First-principles data

1. Ca4GdO(BO3)3 (Cm): revPBE (remark: of the electrons alone, at long wavelengths) refractive index (RI) 1.79, birefringence Δn 0.0360; vs experiment: size of the birefringence 0.035 (single crystal, at 532 nm)
2. cubic perovskite SnBaO3: HSE06, corrected for spin-orbit coupling theoretical E_g^dir 2.99 eV; vs experiment: smallest direct gap 3.5 eV (single crystal, onset of direct absorption, approximate, ellipsometry)
3. Heusler GaTiNi2: PBE0 mean atomic volume 12 Å³ per atom; vs experiment: volume 12.71 Å³/atom (diffraction)
4. rock-salt BaS (Fm-3m): r2SCAN+D3 low-frequency dielectric constant 13; vs experiment: static permittivity 11.3
5. η-Ni3Ti: B3LYP formation energy from the elements -0.5 eV per atom; vs experiment: formation enthalpy -140.3 kJ/mol, or -0.3635 eV/atom
6. MgCu2SiS4 (Pmn2_1, No. 31): BLYP unit cell dimension a 7.700 angstrom, cell parameter along the b axis 6.606 angstrom, cell parameter along the c axis 6.321 angstrom; vs experiment: a = 7.563, b = 6.448, c = 6.179 Å (single crystal, single-crystal X-ray diffraction, on the paper's own axes)
7. thenardite-type Cd2SiO4: r2SCAN+D3 single-crystal elastic constant C33 296 GPa, single-crystal elastic constant C44 23.9 GPa, single-crystal elastic constant C66 43.3 GPa
8. spinel Cr2MnS4 (Fd-3m, No. 227): r2SCAN+rVV10 formation energy from the elements -1.1 eV per atom
9. crocoite (CrPbO4): revPBE+D3 (remark: D3 may have made this false) single-crystal elastic constant C33 51.7 GPa, single-crystal elastic constant C44 18.1 GPa, single-crystal elastic constant C66 13.4 GPa
10. La3Si2 (P4/mbm, No. 127): PBE formation energy from the elements -0.6 eV per atom
11. Tl6SI4 (P4/mnc, No. 128): r2SCAN-L unit cell dimension a 9.380 angstrom, cell parameter along the c axis 9.840 angstrom; vs experiment: a = 9.176, c = 9.588 Å (293 K, diffraction)
12. galena (PbS) (Fm-3m), on the r2SCAN+rVV10 structure: r2SCAN0 theoretical E_g^dir 1.52 eV; vs experiment: smallest direct gap 0.41 eV (rocksalt, 300 K)